Formula  Symmetry  Case  Theory  Remark  Result  experimental value
In₂Ga₄SeS₅  No. 8  -  r2SCAN+D3(BJ)  -  lattice constant a 19.13 Å; lattice constant b 3.695 Å; lattice constant c 9.103 Å; density 4.374 g/cm³; mean distance to the nearest neighbour 2.389 Å; β of the conventional cell 118.1 °  -
MnCo₃Pt₂Ni₂  No. 115  at 4 GPa  MACE-MPA-0 (machine-learned potential)  -  volume 12.4 Å³ per atom  -
MoS2  Pa-3  at 2 GPa  r2SCAN+rVV10  -  volume 17.4 Å³ per atom  MoS2 (R3m) at ambient pressure: volume 17.68 Å³/atom (diffraction)
nitronium nitrate (nitrogen(V) oxide)  -  -  r2SCAN+D4  -  volume 11.3 Å³ per atom  volume 11.89 Å³/atom (diffraction)
ordered Ge₀.₈₇₅Si₀.₁₂₅  No. 115  +2% uniaxial strain along [100]  PET-OMAD-S (machine-learned potential)  -  energy relative to the unstrained cell 2.892 meV/atom; uniaxial stress, positive in tension 2.018 GPa  -
Al₂Ga₂BP₅  No. 160  R3m order with 29% unlike pairs  r²SCAN  -  calculated band gap 1.08 eV  -
1T-HfSe2  P-3m1  -  r2SCAN+D3(BJ)  -  volume 25.1 Å³ per atom  -
K₂SrCdSb₂  No. 115  -  DFT-LDA  doubtful  hole mass (harmonic mean over directions) 0.262 m_e  -
FeIr₂Co  No. 59  +1% biaxial strain in the (001) plane  GGA-PBEsol  -  volume 12.4 Å³ per atom  -
Ti5Cu3Co2  P3m1  -  PET-OMat-S (machine-learned potential)  -  bulk modulus 107 GPa  -
Co₃Ni  No. 139  -  TM  doubtful: it includes the strain energy of another functional's geometry  formation energy -0.01 eV per atom  -
ordered Ga₀.₈₇₅Al₀.₁₂₅Te₀.₃₇₅Se₀.₆₂₅  No. 156  +1.5% biaxial strain in the (0001) plane, other dimensions held  r2SCAN+D3(BJ)  -  hole mass (harmonic mean over directions) 0.306 m_e; energy relative to the unstrained cell 3.947 meV/atom; mean in-plane stress, positive in tension 1.634 GPa  -
Mg₃Y₄Ga  No. 123  +1.5% biaxial strain in the (001) plane  GGA-PBEsol  -  volume 25.5 Å³ per atom  -
AgAuCu₃In  No. 156  -  PET-OMat-S (machine-learned potential)  -  volume 15.4 Å³ per atom  -
ScInSe₂  No. 164  on the lattice of ScInTe2  HSE  -  calculated band gap 0.66 eV  -
Ta₂VSnSe₈  No. 156  -3% uniaxial strain along [11-20]  r2SCAN+rVV10  -  density of states within about 0.4 eV of the Fermi level 0.411 states/eV per atom; spin polarisation near the Fermi level 30.11 %; largest spin moment on one atom 1.457 μB; energy relative to the unstrained cell 7.220 meV/atom; uniaxial stress, positive in tension -3.595 GPa  -